Computed values

compound, symmetry, system, method, remark, result, experiment
Cd2Zn, I4/mcm, -, PET-OMAD-S (machine-learned potential), -, bulk modulus B0 64 GPa, -
GaN4Y3, P-43m, -, PBEsol, -, theoretical minimum direct band gap 0.359 eV, -
Al8CoY2, P4/mmm, at 5 gigapascals, CHGNet 0.3.0 (machine-learned potential), -, V/N 17.2 Å³ per atom, -
Al2As2GaP, P3m1, -0.75% uniaxial strain parallel to [0001], PBE, doubtful, εs 12.4, -
CdO4S, Cmcm, in the unit cell of MgSO4, LDA+U, -, hole effective mass (harmonic mean over directions) 1.281 mₑ, -
CCeMo2Si2, P4/mmm, +1.5% (110) biaxial strain, r2SCAN, doubtful, DOS near EF (about ±0.2 eV) 0.740 states/eV per atom, -
FeLa2LiO6, R-3, +2.4% (0001) biaxial strain, HSE06, -, magnetic moment per atom 0.30 μB/atom, -
AlGa3N4, Pm, at 15 gigapascals, PBEsol, -, unit-cell edge length a 5.026 Å; unit-cell edge length b 3.094 Å; unit-cell parameter c 5.354 Å; mass per unit volume 5.827 g/cm^3; average nearest-neighbor distance ⟨dNN⟩ 1.876 Å; min. Al–1NN distance 1.853 Å, -
BrCl3Li4, Cmmm, "[100] axis strained by -3%, remaining dimensions unchanged", vdW-DF2, without LO-TO splitting, ω_max(Γ) 414 1/cm, -
CdCoGaO4, Pnma, -, PBE+U, -, unit-cell edge length a 9.077 Å; unit-cell edge length b 2.952 Å; unit-cell parameter c 10.65 Å, -
1T-PdTe2, -, at 4 gigapascals, r2SCAN, -, volumetric change -6.102 %, -
GaIn2P3, Cm, -0.5% (001) biaxial strain, PBE0@PBE, -, theoretical band-gap energy 2.32 eV, -
F3Fe, Pm-3m, +0.8% (001) biaxial strain, PBEsol, -, maximum spin magnetic moment on a single atom 3.908 μB; strain energy 1.288 meV per atom; avg. in-plane stress (+ = tension) 1.898 GPa, "unstrained F3Fe (pyrochlore, Fd-3m): ordered moment 3.32 μB (for Fe, neutron diffraction)"
GeHfO8SnZr, I-4, -, PBEsol, -, formation energy -2.68 eV atom⁻¹, -
HfN5Nb2Zr2, I4mm, -, PBEsol, -, theoretical band-gap energy 0.00 eV, -
Al3InO8Zn2, Cm, -4.5% (100) biaxial strain, PBE, -, unit-cell edge length a 17.80 Å; unit-cell edge length b 3.037 Å; unit-cell parameter c 5.297 Å; mass per unit volume 5.301 g/cm^3; average nearest-neighbor distance ⟨dNN⟩ 1.898 Å; min. Al–1NN distance 1.747 Å, -
PtS4Zr, P2/m, +1.5% (100) biaxial strain, PET-OMAD-S+D3(BJ) (machine-learned potential), -, V/N 18.6 Å³ per atom, -
O10Sr4V3, C2/m, -, PBE+U, -, maximum spin magnetic moment on a single atom 0.990 μB, -
Ni3PtSi4, Pm, -0.75% (001) biaxial strain, r2SCAN, -, unit-cell edge length a 5.196 Å; unit-cell edge length b 3.376 Å; unit-cell parameter c 5.759 Å; mass per unit volume 7.949 g/cm^3; average nearest-neighbor distance ⟨dNN⟩ 2.297 Å; min. Pt–1NN distance 2.365 Å, -
Pb2SeTe, R-3m, -, PBE, -, unit-cell edge length a 4.518 Å; unit-cell parameter c 44.28 Å; mass per unit volume 7.905 g/cm^3; average nearest-neighbor distance ⟨dNN⟩ 3.177 Å, -
Cd3S2Se, Cm, -, r2SCAN, -, mass per unit volume 5.000 g/cm^3; average nearest-neighbor distance ⟨dNN⟩ 2.564 Å; unit-cell edge length a 15.58 Å; unit-cell edge length b 4.224 Å; unit-cell parameter c 10.04 Å; β angle of the conventional unit cell 105.2 °, -
14H-CSi, P3m1, +1.6% uniaxial strain parallel to [1-100], PET-OMat-S (machine-learned potential), -, strain energy 3.692 meV per atom; uniaxial stress (tension positive) 7.054 GPa, -
Al2Co2Cu3, R3m, -1% (0001) biaxial strain, PET-OMat-S (machine-learned potential), -, V/N 12.2 Å³ per atom, -
Mg2O6SnZr, P4/mmm, -, SCAN, -, electron effective mass m* 0.29 mₑ, -
Fe3Nb4O12F2, R-3m, -, r2SCAN, -, maximum spin magnetic moment on a single atom 3.710 μB, -
Ni2NF, P-4m2, -, PBEsol, doubtful, DOS near EF (about ±0.2 eV) 0.339 states/eV per atom, -
LiNbO3, P4mm, -, HSE06, -, theoretical minimum direct band gap 4.126 eV, "LiNbO3 (R3c): smallest direct gap 4.3 eV (single crystal, 298 K, direct transition)"
chalcopyrite CdGeP2, -, +0.75% uniaxial strain parallel to [100], PBEsol, -, V/N 22.2 Å³ per atom, unstrained CdGeP2 (I-42d): volume 22.15 Å³/atom (diffraction)
hexagonal GePd2, P-62m, +1.5% (0001) biaxial strain, PBE, -, V/N 15.6 Å³ per atom, -
AgGa2Li, Fm-3m, -, PBEsol, -, lowest zone-center optical phonon frequency (negative if imaginary) 123.4 1/cm, -
Cl2Li5PS4, Amm2, +0.75% uniaxial strain parallel to [010], GW (G0W0@PBE), -, theoretical minimum direct band gap 4.781 eV, -
HfN2V, R-3m, -, WC, -, DOS near EF (about ±0.2 eV) 0.478 states/eV per atom; average vF 4.334 10⁵ m/s, -